Calculated properties

Fe2SbAsS2 (P-1) by PBEsol → volume 15 Å³/atom
heazlewoodite (Ni3S2) by MACE-MPA-0 (machine-learned potential) → volume 13 Å³/atom [experimental value: volume = 13.60 Å³/atom (diffraction)]
Sn3SiO8 (P2/m) by MACE-MPA-0 (machine-learned potential) → volume 11 Å³/atom
hexagonal close-packed Li by PW91 → volume 20 Å³/atom [experimental value: volume = 21.34 Å³/atom (78 K, diffraction)]
ZrTi3O8 (C222) by PBE → volume 12 Å³/atom
TaWMo (Fmm2) by PBE → volume 17 Å³/atom
Al3InN4 (Pmmm) by PBE → volume 10 Å³/atom
SnGe (R-3m) by PBE → volume 30 Å³/atom
SiC (P-6m2) by rev-vdW-DF2 → volume 14 Å³/atom [experimental value: SiC (R3m): volume = 10.34 Å³/atom (diffraction)]
In2Te3 (Imm2) by LDA → volume 34 Å³/atom [experimental value: In2Te3 (F-43m): volume = 35.18 Å³/atom (diffraction)]
Nb2TaCN2 (Amm2) by r²SCAN → volume 11 Å³/atom
W4S7Te (Cm) by PBE+D3(BJ) → volume 18 Å³/atom
Al3InAs2Sb2 (Fmm2) by PBE → volume 28 Å³/atom
DyNbO4 (P2/c) by PBEsol → volume 12 Å³/atom
Li8Ag4BiSb3 (P-43m) by r²SCAN → volume 18 Å³/atom
Ti2O3 (R-3c) by r²SCAN → volume 10 Å³/atom [experimental value: volume = 10.44 Å³/atom (diffraction)]
Cd4HgSe5 (Imm2) by PBEsol → volume 28 Å³/atom
Sr2HfNbO6 (P4/mmm) by PBEsol → volume 13 Å³/atom
Mo4S5TeSe2 (Pm) by PBE+D3(BJ) → volume 19 Å³/atom
Ti3Co3GeSi2 (P-62m) by PBE → volume 13 Å³/atom
RuRh (C2/m) by PBEsol → volume 13 Å³/atom
chalcopyrite CdGeP2 by PBE → volume 23 Å³/atom [experimental value: volume = 22.15 Å³/atom (diffraction)]
Ga4SeS3 (Cm) by SevenNet-0+D3(BJ) (machine-learned potential) → volume 22 Å³/atom
WSeTe (R3m) by r2SCAN+D3(BJ) → volume 23 Å³/atom